Calculated properties

monoclinic Ba6NO3F2 (#12), V_O^0 (site 1 of 2), 36-atom host supercell / r²SCAN / density of electronic states g(E) within roughly 0.4 eV on either side of the Fermi level: 0.260 states/eV per atom
(110) tetragonal La3ScZn4 surface (#123), 9.8 Å thick film / r²SCAN / specific surface energy: 0.9 J m-2
FeCo2Pt (P4mm), (110) surface, 7.4 Å film / PET-OMat-S (machine-learned potential) / specific surface energy: 2.3 J m-2
2H-CuAlO2 (P63/mmc), Te substituting for Cu, 1 in 8 / r²SCAN (remark: doubtful) / total magnetic moment per cell: 0.127 Bohr magnetons / largest local magnetic moment (spin contribution): 0.025 Bohr magnetons
Si11C (P-4m2) / optB88-vdW / density of electronic states g(E) within roughly 0.4 eV on either side of the Fermi level: 0.054 states/eV per atom
trigonal CsRhSe2 (#164), Rh_i^0, 36-atom cell, μi = μi(pure element) / HSE (remark: doubtful: it includes the strain energy of another functional's geometry) / defect formation energy: 2.3 eV
tetragonal La4Ag3Sn (#139) / HSE / density of electronic states g(E) within roughly 0.2 eV on either side of the Fermi level: 0.833 states/eV per atom
Heusler FeCo2Ge (#225) / r2SCAN-L / density of electronic states g(E) within roughly 0.4 eV on either side of the Fermi level: 0.866 states/eV per atom / spin polarisation near the Fermi level: -61.78 % / largest local magnetic moment (spin contribution): 2.933 Bohr magnetons
(110) cubic Mn2FeGe surface (#216), 4.0 Å thick film / r²SCAN / magnetization M: 2.7 Bohr magnetons per atom
orthorhombic KLi2As (#59) / LDA / bulk modulus K: 25 GPa
YTi2Rh2 (I4/mmm), neutral Ti vacancy, 25-atom cell, from the pure elements / r²SCAN / defect formation energy: 2.6 eV
1T-Ta2CS2, ultrathin sheet, N = 2 layers / LDA / work function: 5.6 eV
orthorhombic Ca2IrPt3Al4 (#21), Ga_Al (site 1 of 3), 1 of 12 replaced / SOGGA11 / density of electronic states g(E) within roughly 0.4 eV on either side of the Fermi level: 0.403 states/eV per atom
monoclinic MgCd2Zn4O7 (#8), O_i^0, 42-atom cell, μi = μi(pure element) / LDA (remark: doubtful: it includes the strain energy of another functional's geometry) / defect formation energy: 0.3 eV
tetragonal Y4Rh3Au (#123) / r2SCAN+SOC / density of electronic states g(E) within roughly 0.4 eV on either side of the Fermi level: 0.520 states/eV per atom
Co3Cu2 (Cm), neutral Co vacancy (site 5 of 6), 30-atom cell / r²SCAN / density of electronic states g(E) within roughly 0.4 eV on either side of the Fermi level: 0.739 states/eV per atom / spin polarisation near the Fermi level: -62.72 % / total magnetic moment per cell: 31.79 Bohr magnetons / largest local magnetic moment (spin contribution): 1.977 Bohr magnetons
orthorhombic MgHfPd2 (#65) / MACE-MPA-0 (machine-learned potential) / bulk modulus K: 78 GPa
(11-20) hexagonal Ca2Zn2SiGe surface (#187), 6.3 Å thick film / GGA-PBEsol / work function: 4.1 eV
orthorhombic Cd4S2SeTe (#38) / r²SCAN / volume: 29 Å³/atom
tetragonal CaCoSb2 (#129), Au_Co, 1 of 8 replaced / TASK / spin polarisation near the Fermi level: -17.95 % / largest local magnetic moment (spin contribution): 1.365 Bohr magnetons
La5Co2Ge (Fmmm), neutral La vacancy (14-fold site), 32-atom cell / HSE / density of electronic states g(E) within roughly 0.4 eV on either side of the Fermi level: 0.716 states/eV per atom
Sn3Te2S2 (P-1), Sb substituting for Te, 1 in 10 / r²SCAN / density of electronic states g(E) within roughly 0.4 eV on either side of the Fermi level: 0.337 states/eV per atom
monoclinic CdZn2SeTe2 (#8) / r²SCAN / calculated largest energy gap near the Fermi level: 1.230 eV / calculated HOMO-LUMO gap: 1.230 eV
IrSn4 (P4/nbm), (100) surface, 6.3 Å film / LDA / work function: 4.4 eV
(100) tetragonal SrRu2Ge2 surface (#139), 8.6 Å thick film / PET-OMat-S (machine-learned potential) / specific surface energy: 1.5 J m-2
orthorhombic UMnO4 (#74) / GGA-PBEsol / lattice parameter a: 6.591 Å / cell parameter along the b axis: 6.882 Å / cell length c: 6.483 Å; vs observed: a = 6.645, b = 6.983, c = 6.749 Å (on the paper's own axes)
YAgSe2 (P-421m) / TASK / calculated energy band gap: 2.0 eV
SrRuGa, (101)-oriented slab, thickness ≈ 8 Å, indices referred to the ordered cell / LDA / work function: 3.9 eV
Ru2Ge3 (P-4c2), W substituting for Ru (site 1 of 3), 1 in 16 / SevenNet-l3i5+D3(BJ) (machine-learned potential) / energy of substitution: 1.3 eV
monoclinic TlNbOBr4 (#5), ultrathin sheet, N = 2 layers / r²SCAN / calculated direct band gap: 1.702 eV
Hg2Zn5S4Se3 (Cm), neutral S vacancy (site 2 of 4), 42-atom cell, from the pure elements / GGA-PBEsol / defect formation energy: 3.7 eV
cubic Cr12Ir3Rh (#202) / SevenNet-l3i5 (machine-learned potential) / volume: 13 Å³/atom